r2SCAN gives Co5Pt2 [C2/m] a mass per unit volume of 13.23 g/cc, an E_compound − E_competing phases of 56 meV atom⁻¹, a cohesive energy of 5.06 eV atom⁻¹ and a Fermi-level density of states of 0.79 per eV per atom.
HSE06 predicts that RbLaO2 [R-3m] has a theoretical min. direct gap of 4.86 eV.
HSEsol gives Ca8Y7Bi8InSe32 [C2/m] a mass per unit volume of 5.60 g/cc and an E_compound − E_competing phases of 32 meV atom⁻¹.
the study of a defect (r²SCAN, against HSE06's band edges) predicts that the point defect V_Ga in ordered Ga0.875Al0.125P [F-43m] has a ΔE_f of the defect at midgap under optimal growth conditions for its formation of 3.03 eV.
r²SCAN+rVV10 predicts that Al5Sb3Te3 [Pmm2] has a mass per unit volume of 4.36 g/cc, an E_compound − E_competing phases of 7 meV atom⁻¹ and a cohesive energy of 3.51 eV atom⁻¹.
r²SCAN+rVV10 predicts that RhAs [Pnma] has an average volume per atom of 15.4 A^3/atom. Measurements on it find a volume of 15.09 Å³/atom (diffraction).
r2SCAN gives the (21-31) face of ordered In1.5Ga0.5O3 [R-3] an IP of 6.20 eV.
the study of doping limits (r²SCAN, against HSE06's band edges) gives LuInO3 [Ibca] a p-type pinning energy relative to the VBM of 0.86 eV and an n-type doping limit below the CBM of -0.66 eV.